Computed values

| crystal | space group | system | theory | remark | result | measured |
|---|---|---|---|---|---|---|
| PtAuSn₈(100) | C222, No. 21 | film 12.9 angstroms in thickness | DFT (PBEsol) | doubtful: the cells may differ in a second way, such as a distortion that only some of them made, so their differences needn't come from the stated change | WF 4.2 eV | - |
| ordered Na₀.₇₅Li₀.₂₅Br₀.₂₅Cl₀.₇₅ | R3m, No. 160 | - | DFT (PBEsol) | - | average electron effective mass 0.59 m₀ | - |
| moncheite (platinum ditelluride) | - | As-for-Te substitution (As_{Te}), 1 out of 18 | DFT (PBEsol) | - | D(E) averaged from about 0.4 eV below to about 0.4 eV above E_F 0.345 states/eV per atom | - |
| ordered SnGe₁.₅Si₀.₅N₄ | C2/m, No. 12 | neutral N vacancy defect (Vac_{N}) (next to 1 Ge, 1 Si and 2 Sn), supercell size: 28 atoms | DFT (PBEsol) | doubtful | total spin moment per cell 0.089 Bohr magnetons; maximum local spin moment 0.016 Bohr magnetons | - |
| tetragonal diiron boride(101) | - | film 8.0 angstroms in thickness | r²SCAN+rVV10 | - | net magnetic moment μ 1.6 Bohr magnetons per atom | - |
| BAl₃P₂As₂ | P3m1, No. 156 | Pb-for-B substitution (Pb_{B}), 1 out of 4 | TPSS | doubtful: it includes the strain energy of another functional's geometry | substitution energy E_sub 0.0 eV | - |
| 4H-Ge | P63/mmc | (0001) surface, 6.7 Å film, hydrogen-capped | LAK | doubtful: it includes the strain energy of another functional's geometry | E_surf with the bulk solid and H₂ molecules as reference states 0.208 J/m² | - |
| Bi₄Sb₂Te₉ | P-1, No. 2 | - | HSEsol | - | theoretical width of the largest electronic gap close to E_F 0.627 eV; theoretical HOMO-LUMO gap 0.627 eV | - |
| ordered PdSi₀.₅Ge₀.₅(010) | Pmc2₁, No. 26 | film 18.5 angstroms in thickness | DFT (PBEsol) | - | WF 4.4 eV | - |
| YSc₂InN₄ | I-4m2, No. 119 | Sn-for-In substitution (Sn_{In}), -0.75% (001) epitaxial strain, dopant fraction 1/5 | r²SCAN+D3(BJ) | - | substitution energy E_sub 1.1 eV | - |
| bcc Fe | Im-3m | (001) surface, 21.2 Å film | DFT (PBE) | - | mean nearest-neighbour distance 2.448 Å; film thickness measured between the outermost atomic centers 19.86 Å; closest atom–atom distance 2.437 Å | - |
| KCuH₃ | I4/mcm, No. 140 | - | HSE06 hybrid DFT | doubtful: the step to a band edge, which was taken from another method's bands, may not hold here | theoretical HOMO-LUMO gap 0.000 eV | - |
| CuTlSn2P4 | C2 | - | DFT (PBEsol) | - | cell parameter a 8.104 Å; b lattice parameter 11.43 Å; lattice parameter c 5.730 Å; mass density 5.568 g cm⁻³; mean nearest-neighbour distance 2.378 Å; Cu–neighbour distance averaged over the 4 closest atoms 2.271 Å | - |
| HfTaCN | R3m | (11-20) surface, 9.5 Å film | DFT (PBEsol) | - | D(E) averaged from about 0.2 eV below to about 0.2 eV above E_F 0.298 states/eV per atom | - |
| Sc₅GaN₆(100) | C2/m, No. 12 | film 13.5 angstroms in thickness | vdW-DF2 | doubtful: it includes the strain energy of another functional's geometry | γ_surf 1.1 J/m² | - |
| B₂NP | P3m1, No. 156 | neutral P-on-N antisite defect (P_{N}), 36-atom cell, μ_i = μ_i(pure element) | LAK | doubtful: it includes the strain energy of another functional's geometry | ΔE_f 0.2 eV | - |
| PdPtSn₈ | C222, No. 21 | - | LAK | doubtful: it includes the strain energy of another functional's geometry | E_f 0.0 eV atom⁻¹ | - |
| rock-salt nickel oxide(001) | - | film 8.4 angstroms in thickness | DFT (PBE) | not the ground state; doubtful | γ_surf 0.6 J/m² | - |
| Hf₃SnSe₈ | P-3m1, No. 164 | neutral Se vacancy defect (Vac_{Se}) (next to 3 Hf), supercell size: 36 atoms | optB88-vdW | - | D(E) averaged from about 0.4 eV below to about 0.4 eV above E_F 0.135 states/eV per atom | - |
| Ba2Bi2O2Se3 | C2/m | - | DFT (PBEsol) | - | cell volume per atom 26 Å³ per atom | Ba2Bi2O2Se3 (P21/c): volume = 26.45 Å³/atom (295 K, diffraction) |
| Mg2LaTe3F | P-6m2 | neutral La vacancy, under +1.6% of biaxial strain in the (0001) plane (on the ordered crystal's own axes), 28-atom cell, from the pure elements | SevenNet-l3i5 (machine-learned potential) | - | ΔE_f 5.8 eV | - |
| GeBiSbSe4 | - | sheet | revPBE | doubtful | ionization potential 5.4 eV | - |
| AlBAs₂(11-20) | R3m, No. 160 | film 3.7 angstroms in thickness | r2SCAN meta-GGA | - | theoretical band gap 1.8 eV | - |
| 6H-zinc sulfide | - | - | r2SCAN meta-GGA | - | theoretical band gap 2.7 eV | band gap = 3.84 eV (6H) |
| WTe2 | Pmn21 | I substituting for Te (site 3 of 4), 1 in 16 | optB86b-vdW | - | D(E) averaged from about 0.4 eV below to about 0.4 eV above E_F 0.316 states/eV per atom | - |
| MgTaNbO6 | P-421m | (001) surface, 9.2 Å film | DFT (PBEsol) | - | EA 5.8 eV | - |
| Ni₂In₃ | P-3m1, No. 164 | neutral In vacancy defect (Vac_{In}) (11-fold site), supercell size: 30 atoms | DFT (PBEsol) | - | avg. 1NN radial relaxation around the defect (+ outward, − inward) -0.089 Å; max. displacement of host atoms 0.323 Å | - |
| tungsten mononitride | P6₃mc, No. 186 | B-for-N substitution (B_{N}), 1 out of 18 | DFT (PBEsol) | - | cell parameter a 2.912 Å; lattice parameter c 6.358 Å; average bond length at the dopant site (4 nearest neighbors) 2.367 Å; atomic volume change ΔΩ/Ω_0 0.679 % | - |
| tungsten(111) | Im-3m, No. 229 | film 7.4 angstroms in thickness | DFT-LDA | - | WF 4.6 eV | work function = 4.41 eV (bcc, (111) face) |
| GeSi₁₃ | R3m, No. 160 | - | DFT (PBEsol) | - | cell parameter a 3.854 Å; lattice parameter c 66.06 Å | - |
| zinc metasilicate | C2/m, No. 12 | - | WC | - | average electron effective mass 0.33 m₀ | - |
| Ba₂SrTi₃O₉ | Pm, No. 6 | - | HSE06 hybrid DFT | - | theoretical width of the largest electronic gap close to E_F 3.566 eV; theoretical HOMO-LUMO gap 3.566 eV | - |